{"formula": "Ir₂BeAl", "sg": "Fm-3m, No. 225", "xc": "r2SCAN", "heat of formation [eV/atom]": -0.83}
{"formula": "BaScSn", "sg": "I4/mmm, No. 139", "xc": "r2SCAN+rVV10", "heat of formation [eV/atom]": -0.69}
{"formula": "Cd₂P₂O₇", "sg": "C2/m, No. 12", "xc": "PBE0", "heat of formation [eV/atom]": -2.03}
{"formula": "RhB", "sg": "P-6m2, No. 187", "xc": "r2SCAN", "heat of formation [eV/atom]": -0.28}
{"formula": "Al₁₂As", "sg": "R-3m, No. 166", "xc": "r2SCAN", "heat of formation [eV/atom]": 0.06}
{"formula": "Li₄SiTe₂S₂", "sg": "Pnma, No. 62", "xc": "r2SCAN", "heat of formation [eV/atom]": -1.07}
{"formula": "YbNiGe", "sg": "Pnma", "xc": "r2SCAN", "heat of formation [eV/atom]": -0.70}
{"formula": "ThInPo", "sg": "P4/nmm, No. 129", "xc": "r2SCAN", "heat of formation [eV/atom]": -0.75}
{"formula": "BaGaSi", "sg": "P-6m2, No. 187", "xc": "r2SCAN+rVV10", "heat of formation [eV/atom]": -0.57}
{"formula": "ThZnSbN", "sg": "P4/nmm, No. 129", "xc": "r2SCAN", "heat of formation [eV/atom]": -1.18}
{"formula": "HgAl₈As₉", "sg": "I-4m2, No. 119", "xc": "r2SCAN", "heat of formation [eV/atom]": -0.49}
{"formula": "γ-Bi₂WO₆", "experimental value": "formation enthalpy = -1441 kJ/mol, or -1.659 eV/atom (oxide-melt solution calorimetry)", "xc": "r2SCAN", "heat of formation [eV/atom]": -1.84}
{"formula": "Pb(OH)₂", "sg": "P-3m1, No. 164", "experimental value": "Pb(OH)2 (phase not stated): formation enthalpy = -515.9 kJ/mol (298 K, precipitated)", "xc": "r2SCAN+rVV10", "heat of formation [eV/atom]": -1.07}
{"formula": "Zn₂P₂SeS₅", "sg": "P-1, No. 2", "xc": "HSE06+D3", "heat of formation [eV/atom]": -0.51}
{"formula": "Cs₂KAlO₃", "sg": "C2/m, No. 12", "xc": "r2SCAN", "heat of formation [eV/atom]": -2.10}
{"formula": "h-ZrRuP", "sg": "P-62m", "xc": "r2SCAN", "heat of formation [eV/atom]": -1.20}
{"formula": "KPbBiF₆", "sg": "P-6, No. 174", "xc": "r2SCAN", "heat of formation [eV/atom]": -2.71}
{"formula": "SrY2IrPt", "sg": "Pmmn", "case": "no spin", "xc": "r2SCAN+rVV10", "heat of formation [eV/atom]": -0.81}
{"formula": "La₂Ir₂Ga", "sg": "Cmce, No. 64", "xc": "r2SCAN", "heat of formation [eV/atom]": -0.82}
{"formula": "MnPtBi", "sg": "F-43m", "xc": "PBE", "heat of formation [eV/atom]": -0.13}
{"formula": "In2ThBr6", "sg": "C2/c", "xc": "r2SCAN+rVV10", "heat of formation [eV/atom]": -1.43}
{"formula": "TlSn₂O₂Br", "sg": "Cmcm, No. 63", "xc": "HSE06+D3", "heat of formation [eV/atom]": -1.06}
{"formula": "cuprostibite (Cu₂Sb)", "experimental value": "formation enthalpy = -2.74 kcal/mol (298 K)", "xc": "PBE", "heat of formation [eV/atom]": 0.02}
{"formula": "V₂Si₂O₉", "sg": "C2/c, No. 15", "xc": "r2SCAN", "heat of formation [eV/atom]": -2.68}
{"formula": "ZrNbTe₄", "sg": "C2/m, No. 12", "xc": "r2SCAN+rVV10", "heat of formation [eV/atom]": -0.76}
{"formula": "Co3Ni2RuP3", "sg": "Amm2", "xc": "LDA", "heat of formation [eV/atom]": -0.64}
{"formula": "LiBrO₃", "sg": "P2₁3, No. 198", "experimental value": "LiBrO3 (phase not stated): formation enthalpy = -347 kJ/mol, or -0.7193 eV/atom (298 K)", "xc": "r2SCAN", "heat of formation [eV/atom]": -0.61}
{"formula": "Cs₂ZrO₃", "sg": "Cmc2₁, No. 36", "xc": "r2SCAN", "heat of formation [eV/atom]": -2.59}
{"formula": "Pt6Sn2P", "sg": "P-62m", "xc": "r2SCAN", "heat of formation [eV/atom]": -0.30}
{"formula": "Ca₃S₂F₂", "sg": "R-3m, No. 166", "xc": "r2SCAN", "heat of formation [eV/atom]": -3.20}
{"formula": "Zn3In2O6", "sg": "R3m", "xc": "r2SCAN", "heat of formation [eV/atom]": -1.65}
{"formula": "SrRh₂", "sg": "P6₃/mmc, No. 194", "xc": "r2SCAN", "heat of formation [eV/atom]": -0.27}